{"compound": "beta-SnTe", "lab value": "a = 6.314 Å", "method": "DFT-PBEsol", "lattice constant a [Å]": 6.277}